DFT results

| Compound | Symmetry | Case | Method | Remark | Result | observed |
|---|---|---|---|---|---|---|
| VRb₃O₃F₂ | Fmm2 | - | r2SCAN | - | largest spin moment on one atom 0.000 μB | - |
| HfCrCuSe₄ | P2/m | - | PBEsol | - | largest spin moment on one atom 2.816 μB | - |
| CuCoCrF6 | P42nm | - | r2SCAN | - | largest spin moment on one atom 3.080 μB | - |
| MnP-type iron monoarsenide | Pnma | under biaxial strain of -1.6% in the (001) plane | PBEsol | - | largest spin moment on one atom 0.833 μB; mean in-plane stress, positive in tension -5.242 GPa | unstrained FeAs (MnP type, Pnma): ordered moment = 0.51 μB (for Fe, double helix) |
| VCdO₃ | Cmmm | - | B3LYP | - | largest spin moment on one atom 0.812 μB | - |
| Li4TiV3O10 | P-4m2 | - | PBE+U | - | largest spin moment on one atom 1.050 μB | - |
| ordered MnSe₀.₅Te₀.₅ | P2/m | +3% [001] uniaxial strain | PBEsol+U | - | largest spin moment on one atom 4.555 μB | - |
| FeNiAgF₆ | P4₂nm | - | PBE+U | - | largest spin moment on one atom 4.400 μB | - |
| ilmenite-type manganese metagermanate | - | -2% [0001] uniaxial strain | PBE | - | largest spin moment on one atom 4.762 μB | unstrained MnGeO3 (R-3): ordered moment = 4.6 μB (for Mn, 4.2 K, time-of-flight neutron powder diffraction) |
| Mn₃ScB₄O₁₂ | R32 | - | PBE+U | - | largest spin moment on one atom 4.100 μB | - |
| AlFeLi₂O₄ | Pc | - | r2SCAN | - | largest spin moment on one atom 4.040 μB | - |
| ordered Ba₀.₆Sr₀.₄MnO₃ | P3̄m1 | - | PBE+U | - | largest spin moment on one atom 3.100 μB | - |
| Pd₅PtFeMn | Pmmm | - | PBEsol | - | largest spin moment on one atom 3.773 μB | - |
| VAlO₂Se₂ | P6̄m2 | P = 4 GPa | LDA | - | largest spin moment on one atom 0.332 μB | - |
| WTi3O8 | C222 | - | PW91 | - | largest spin moment on one atom 0.391 μB | - |
| NiMnLa₂O₆ | Fm3̄m | - | r2SCAN | - | largest spin moment on one atom 2.996 μB | NiMnLa2O6 (double perovskite): ordered moment = 3 μB (ceramic, for Mn, neutron diffraction) |
| Fe2Cu9Bi2Sb | Amm2 | - | PBE | - | largest spin moment on one atom 2.820 μB | - |
| NdAgO₂ | I4₁/amd | - | HSE03 | - | largest spin moment on one atom 2.900 μB | - |
| chromium monoselenide | P6₃/mmc | - | HSE06 | not the ground state | largest spin moment on one atom 3.809 μB | ordered moment = 2.9 μB (powder, for Cr, in the basal plane, neutron diffraction) |
| MnBr2 | C2/m | +3% shear strain between [010] and [001] | LDA | - | largest spin moment on one atom 4.691 μB; energy relative to the unstrained cell 0.538 meV/atom; shear stress 0.233 GPa | unstrained MnBr2 (CdI2 type, P-3m1): ordered moment = 5 μB (for Mn) |
| ordered NiHf₀.₅Ti₀.₅O₃ | R3 | - | PBE | - | largest spin moment on one atom 1.556 μB | - |
| triclinic nickel(II) metavanadate | - | - | PBEsol0 | - | largest spin moment on one atom 1.639 μB | - |
| PbVO3 | P4mm | spins alternating (110) planes | SCAN | - | largest spin moment on one atom 0.968 μB | - |
| InFeO3 | R32 | +3% uniaxial strain along [0001], other dimensions held | PBE | - | largest spin moment on one atom 3.828 μB; energy relative to the unstrained cell 6.627 meV/atom; uniaxial stress, positive in tension 6.353 GPa | - |